crystal & space group & functional & result & measured \\
\hline
y-Y$_{2}$Si$_{2}$O$_{7}$ & - & HSE06 & average volume per atom 12.9 Å³ per atom & volume 12.79 Å³/atom (diffraction) \\
Sr$_{3}$(AsO$_{4}$)$_{2}$ & #166 & r2SCAN & net spin moment 0.00 μB/atom & - \\